Crystal & Space group & System & Theory & Remark & Result & experiment \\
\hline
(210) MnCo$_2$P surface & Fm$\bar{3}$m, No. 225 & - & r2SCAN meta-GGA & - & surface energy per unit area 1.91 J/m^2 & - \\
Y$_2$NiAs$_2$ & P6$_3$/mmc, No. 194 & - & r2SCAN meta-GGA & - & density 6.22 g/cm3; formation energy ΔE$_{cp}$ relative to the most competing phases 36 meV atom⁻¹; cohesive energy of the solid 5.14 eV per atom; N(E$_F$) 0.24 per eV per atom & - \\
HP-LaPdSn & - & - & r2SCAN meta-GGA & - & V/N 24.0 Å³/atom & - \\
BaFe$_2$TeO$_6$ & Cmc2$_1$, No. 36 & - & r2SCAN meta-GGA & - & largest local moment 3.62 Bohr magnetons; saturation magnetization 0.00 T; energy by which FM order is favored over the best competing order -257 meV per magnetic atom & - \\
Mg3Zn2O5 & Cmcm & - & r2SCAN meta-GGA & - & density 4.97 g/cm3; formation energy ΔE$_{cp}$ relative to the most competing phases 37 meV atom⁻¹; cohesive energy of the solid 4.63 eV per atom & - \\
LaGeO2(PO4) & P2/c & - & r2SCAN+rVV10 & - & magnetization M 0.00 μB/atom & - \\
BNO4 & Pbcm & - & r2SCAN+rVV10 & - & E$_f$ -1.14 eV per atom & - \\
CrRu$_4$Ga$_2$Al & P4/mmm, No. 123 & - & r2SCAN meta-GGA & the magnetic order is undecided & magnetization M 0.14 μB/atom & - \\
LiHgBi & F-43m & - & r2SCAN+rVV10 & - & E$_f$ -0.20 eV per atom & - \\
CsBiSe$_2$ & C2/c, No. 15 & - & r2SCAN+rVV10 & - & V/N 40.5 Å³/atom & - \\
rock-salt AlN & - & - & DFT (PBEsol) & - & magnetization M 0.00 μB/atom & - \\
CaMgMn$_2$Ge$_2$ & P4mm, No. 99 & - & r2SCAN meta-GGA & - & B$_0$ 61 GPa & - \\
Cd$_2$OTe & I$\bar{4}$2d, No. 122 & - & r2SCAN meta-GGA & - & B$_0$ 66 GPa & - \\
CoTi$_2$Te$_5$ & P$\bar{3}$m1, No. 164 & - & r2SCAN+rVV10 & - & largest local moment 1.90 Bohr magnetons; saturation magnetization 0.06 T; spin polarization ratio at the Fermi energy (absolute value) 2 % & - \\
Cu$_3$AsP & P$\bar{3}$m1, No. 164 & - & r2SCAN+rVV10 & - & V/N 14.8 Å³/atom & - \\
Mg$_2$NbN$_3$ & P4$_2$/mnm, No. 136 & - & r2SCAN meta-GGA & - & magnetization M 0.00 μB/atom & - \\
MoO2Cl & Cm & - & r2SCAN+rVV10 & the magnetic order is undecided & magnetization M 0.07 μB/atom & - \\
Al$_2$CrS$_4$ & Fd$\bar{3}$m, No. 227 & - & r2SCAN meta-GGA & - & density 3.03 g/cm3; formation energy ΔE$_{cp}$ relative to the most competing phases 76 meV atom⁻¹; cohesive energy of the solid 4.29 eV per atom; N(E$_F$) 0.44 per eV per atom & density 3.19 g/cm³ (spinel, X-ray density) \\
CaMo2O4 & Fd-3m & - & r2SCAN+U & - & V/N 13.7 Å³/atom & - \\
Bi2PN & P-1 & - & r2SCAN+rVV10 & - & E$_f$ -0.14 eV per atom & - \\
LaFe$_4$Si$_2$ & P4$_2$/mnm, No. 136 & - & r2SCAN meta-GGA & - & V/N 15.4 Å³/atom & - \\
FeGa$_2$Ge & Cmcm, No. 63 & - & r2SCAN meta-GGA & - & E$_f$ 0.14 eV per atom & - \\
Ni2In-type CaF2 & P63/mmc & - & r2SCAN meta-GGA & - & theoretical energy gap 6.94 eV & CaF2 (Fm-3m): band gap 12.0 eV (298 K) \\
Y$_3$NiHfN$_5$ & P$\bar{1}$, No. 2 & - & r2SCAN meta-GGA & - & density 7.53 g/cm3; formation energy ΔE$_{cp}$ relative to the most competing phases -4 meV atom⁻¹; cohesive energy of the solid 6.36 eV per atom & - \\
Mn$_3$SnN & Cmcm, No. 63 & - & r2SCAN meta-GGA & - & largest local moment 3.34 Bohr magnetons; saturation magnetization 0.00 T; spin polarization ratio at the Fermi energy (absolute value) 0.00 %; energy by which FM order is favored over the best competing order -192 meV per magnetic atom & Mn3SnN (Pm-3m): ordered moment 2.5 μB (powder, for Mn, 250 K, neutron diffraction); Mn3SnN (perovskite, Pm-3m): saturation moment per atom 0.396 μB (ferromagnetic, per Mn atom) \\
B1 BaS & - & - & diffusion Monte Carlo on cohesion (with LDA's fixed nodes, against r2SCAN) & - & cohesive energy correction ΔE$_{coh}$ from diffusion quantum Monte Carlo -0.03 eV per atom & - \\
MgHg3O4 & C2 & - & r2SCAN+rVV10 & - & E$_f$ -1.02 eV per atom & - \\
rock-salt GeSe & - & - & r2SCAN+rVV10 & without spin-orbit coupling & theoretical energy gap 0.00 eV & GeSe (orthorhombic): band gap 1.2 eV (approximate value) \\
TaMn & R$\bar{3}$m, No. 166 & - & r2SCAN meta-GGA & - & V/N 15.1 Å³/atom & - \\
Ti2O3 & Immm & (001) surface & r2SCAN meta-GGA & - & work function Φ 2.99 eV & Ti2O3 (R-3c): work function 3.9 eV (single crystal, (10-12) face, UHV cleaved) \\
TaFe2B4 & Immm & - & r2SCAN meta-GGA & - & E$_f$ -0.45 eV per atom & - \\
Zn$_5$Ta$_2$O$_5$ & P1, No. 1 & - & the learned potential PET-MAD, at its own relaxed structure and not DFT's & - & equilibrium volume predicted by a machine-learned interatomic potential 14.41 Å³/atom; formation energy from a machine learning potential at its own optimized geometries -1.669 eV per atom; ΔE$_{MLIP}$ vs. competing phases (all phases MLIP-relaxed) 135 meV atom⁻¹ & - \\